Simulation summary

NiAs-type MgSe in P63/mmc / DFT-PBEsol / unit-cell parameter a: 3.829 angstrom / unit-cell parameter c: 6.391 angstrom / theoretical density: 4.226 g/cm3 / nearest-neighbor distance averaged over all atoms: 2.728 angstrom; vs experiment: MgSe (phase not stated): density = 4.21 g/cm³
Sn₂NiCu₄Ag in Pmm2, #25, -3% [010] uniaxial strain / DFT (r2SCAN) / unit-cell parameter a: 4.371 angstrom / cell length b: 5.437 angstrom / unit-cell parameter c: 4.865 angstrom / theoretical density: 9.453 g/cm3 / nearest-neighbor distance averaged over all atoms: 2.591 angstrom / minimum distance from Ag to its nearest neighbors: 2.671 angstrom
Ti₂SrBaO₆ in P4mm, #99, (001) plane strained biaxially by +1.6% / DFT-PBEsol / unit-cell parameter a: 3.991 angstrom / unit-cell parameter c: 7.807 angstrom / theoretical density: 5.563 g/cm3 / nearest-neighbor distance averaged over all atoms: 2.113 angstrom / lattice strain Δd/d0 of the (001) planes: -1.486 %
Te₂Se in R3m, #160, (0001) plane strained biaxially by -1.2% / HSE06+D3 / unit-cell parameter a: 3.988 angstrom / unit-cell parameter c: 19.75 angstrom / theoretical density: 6.119 g/cm3 / nearest-neighbor distance averaged over all atoms: 2.858 angstrom / minimum distance from Te to its nearest neighbors: 2.804 angstrom / longest Te–X distance (X = first-shell neighbor): 2.967 angstrom
Ba4Sn3Ge9 in Cm / DFT (r2SCAN) / unit-cell parameter a: 11.54 angstrom / cell length b: 11.36 angstrom / unit-cell parameter c: 8.603 angstrom / theoretical density: 6.071 g/cm3 / nearest-neighbor distance averaged over all atoms: 2.825 angstrom / cell angle beta (conventional cell): 130.8 degrees
TlSe-type In₀.₅Ga₀.₅Se, at 0.5 GPa / DFT (r2SCAN) / unit-cell parameter a: 8.066 angstrom / unit-cell parameter c: 6.308 angstrom / theoretical density: 5.543 g/cm3 / nearest-neighbor distance averaged over all atoms: 2.611 angstrom / minimum distance from Se to its nearest neighbors: 2.430 angstrom / longest Se–X distance (X = first-shell neighbor): 2.430 angstrom; vs experiment: In0.5Ga0.5Se (I4/mcm) at ambient pressure: a = 8.051, c = 6.317 Å (X-ray diffraction)
HfTa2VO8 in C222, at 3 GPa / DFT (r2SCAN) / unit-cell parameter a: 5.578 angstrom / cell length b: 9.882 angstrom / unit-cell parameter c: 5.583 angstrom / theoretical density: 7.763 g/cm3 / nearest-neighbor distance averaged over all atoms: 1.992 angstrom / minimum distance from O to its nearest neighbors: 1.965 angstrom
KAlO2 in Pbca, +0.8% biaxial strain in the (001) plane / DFT (r2SCAN) / unit-cell parameter a: 5.462 angstrom / cell length b: 10.97 angstrom / unit-cell parameter c: 15.36 angstrom / theoretical density: 2.831 g/cm3 / nearest-neighbor distance averaged over all atoms: 2.006 angstrom / minimum distance from O to its nearest neighbors: 1.756 angstrom; vs experiment: KAlO2 (Pbca): a = 5.433, b = 10.924, c = 15.469 Å (295 K, Guinier-Hägg X-ray powder diffraction, on the paper's own axes)
Ti4CrC2N3 in R3m / DFT-PBEsol / unit-cell parameter a: 2.998 angstrom / unit-cell parameter c: 36.06 angstrom / theoretical density: 5.491 g/cm3 / nearest-neighbor distance averaged over all atoms: 2.091 angstrom
Nb₂Mg₄O₉ in P6₃/m, #176 / hybrid DFT (HSE06) / unit-cell parameter a: 5.208 angstrom / unit-cell parameter c: 14.08 angstrom / theoretical density: 4.290 g/cm3 / nearest-neighbor distance averaged over all atoms: 1.925 angstrom
KRbC₂O₂ in Cmcm, #63, -1.5% [010] uniaxial strain / hybrid DFT (HSE06) / unit-cell parameter a: 5.776 angstrom / cell length b: 12.77 angstrom / unit-cell parameter c: 5.769 angstrom / theoretical density: 2.818 g/cm3 / nearest-neighbor distance averaged over all atoms: 1.731 angstrom / minimum distance from O to its nearest neighbors: 1.295 angstrom
Bi₄In₂Ba₃ in C2/m, #12, +1.5% [001] uniaxial strain / DFT (r2SCAN) / unit-cell parameter a: 18.01 angstrom / cell length b: 4.875 angstrom / unit-cell parameter c: 8.533 angstrom / theoretical density: 6.927 g/cm3 / nearest-neighbor distance averaged over all atoms: 3.201 angstrom / minimum distance from In to its nearest neighbors: 2.964 angstrom
C7H3ClN2O2 in P-1, at 1.5 GPa / r²SCAN+D3(BJ) / unit-cell parameter a: 6.929 angstrom / cell length b: 7.081 angstrom / unit-cell parameter c: 7.562 angstrom / theoretical density: 1.826 g/cm3 / nearest-neighbor distance averaged over all atoms: 1.222 angstrom / minimum distance from H to its nearest neighbors: 1.078 angstrom; vs experiment: C7H3ClN2O2 (P-1): a = 7.226, b = 7.761, c = 7.797 Å (single crystal, 294 K, single-crystal X-ray diffraction, on the paper's own axes)
BaGe₇P₁₂ in R3̄, #148, (0001) plane strained biaxially by +1% / DFT (r2SCAN) / unit-cell parameter a: 12.85 angstrom / unit-cell parameter c: 9.294 angstrom / theoretical density: 3.816 g/cm3 / nearest-neighbor distance averaged over all atoms: 2.312 angstrom / minimum distance from Ge to its nearest neighbors: 2.308 angstrom / longest Ge–X distance (X = first-shell neighbor): 2.571 angstrom; vs experiment: unstrained BaGe7P12 (R-3): a = 12.631 Å (powder X-ray diffraction)
SnSi₈C in R3m, #160 / DFT (r2SCAN) / unit-cell parameter a: 3.784 angstrom / unit-cell parameter c: 47.00 angstrom / theoretical density: 3.038 g/cm3 / nearest-neighbor distance averaged over all atoms: 2.253 angstrom / minimum distance from Sn to its nearest neighbors: 2.484 angstrom / longest Sn–X distance (X = first-shell neighbor): 2.581 angstrom
ULi₆O₆ in R3̄m, #166, +1% [11̄00] uniaxial strain / DFT (r2SCAN) / unit-cell parameter a: 8.421 angstrom / unit-cell parameter c: 7.342 angstrom / theoretical density: 4.181 g/cm3 / nearest-neighbor distance averaged over all atoms: 1.952 angstrom / minimum distance from U to its nearest neighbors: 2.092 angstrom / longest U–X distance (X = first-shell neighbor): 2.098 angstrom; vs experiment: unstrained ULi6O6 (R-3m): a = 8.338, c = 7.352 Å (diffraction)
MgCa₂Te₃ in Immm, #71 / DFT-PBEsol / unit-cell parameter a: 4.350 angstrom / cell length b: 6.218 angstrom / unit-cell parameter c: 13.08 angstrom / theoretical density: 4.574 g/cm3 / nearest-neighbor distance averaged over all atoms: 3.038 angstrom
CI₃F in Pnma, #62, at 4.5 GPa / r²SCAN+D3(BJ) / unit-cell parameter a: 7.947 angstrom / cell length b: 9.959 angstrom / unit-cell parameter c: 6.465 angstrom / theoretical density: 5.345 g/cm3 / nearest-neighbor distance averaged over all atoms: 1.830 angstrom / minimum distance from C to its nearest neighbors: 1.358 angstrom
AlGa₂B₂As₅ in R3m, #160, R3m atomic arrangement with 40% mixed pairs / hybrid DFT (HSE06) / unit-cell parameter a: 3.756 angstrom / unit-cell parameter c: 46.68 angstrom / theoretical density: 4.915 g/cm3 / nearest-neighbor distance averaged over all atoms: 2.236 angstrom
ordered RhAl₁.₅In₁.₅ in Pmc2₁, #26, at 6 GPa / DFT (r2SCAN) / unit-cell parameter a: 7.883 angstrom / cell length b: 5.076 angstrom / unit-cell parameter c: 6.962 angstrom / theoretical density: 7.525 g/cm3 / nearest-neighbor distance averaged over all atoms: 2.565 angstrom / minimum distance from In to its nearest neighbors: 2.667 angstrom
Ag2AlGaSe4 in I-4, +1.6% biaxial strain in the (001) plane / DFT (r2SCAN) / unit-cell parameter a: 6.101 angstrom / unit-cell parameter c: 10.69 angstrom / theoretical density: 5.242 g/cm3 / nearest-neighbor distance averaged over all atoms: 2.472 angstrom / minimum distance from Ga to its nearest neighbors: 2.425 angstrom / longest Ga–X distance (X = first-shell neighbor): 2.425 angstrom
rhombohedral graphite (C) in R-3m, -1% uniaxial strain along [0001] / r²SCAN+rVV10 / unit-cell parameter a: 2.457 angstrom / unit-cell parameter c: 9.925 angstrom / theoretical density: 2.306 g/cm3 / nearest-neighbor distance averaged over all atoms: 1.419 angstrom / minimum distance from C to its nearest neighbors: 1.419 angstrom / longest C–X distance (X = first-shell neighbor): 1.419 angstrom; vs experiment: unstrained C (graphite 3R, R-3m): a = 2.46, c = 10.03 Å; unstrained C (hexagonal, P63/mmc): density = 2.26 g/cm³ (293 K)
SnGeSTe in Pm, #6 / r²SCAN+rVV10 / unit-cell parameter a: 4.694 angstrom / cell length b: 4.024 angstrom / unit-cell parameter c: 11.24 angstrom / theoretical density: 5.492 g/cm3 / nearest-neighbor distance averaged over all atoms: 2.632 angstrom / cell angle beta (conventional cell): 90.87 degrees
HfTiRh6In4 in Amm2 / DFT (r2SCAN) / unit-cell parameter a: 6.804 angstrom / cell length b: 4.383 angstrom / unit-cell parameter c: 13.15 angstrom / theoretical density: 11.03 g/cm3 / nearest-neighbor distance averaged over all atoms: 2.719 angstrom / minimum distance from Rh to its nearest neighbors: 2.681 angstrom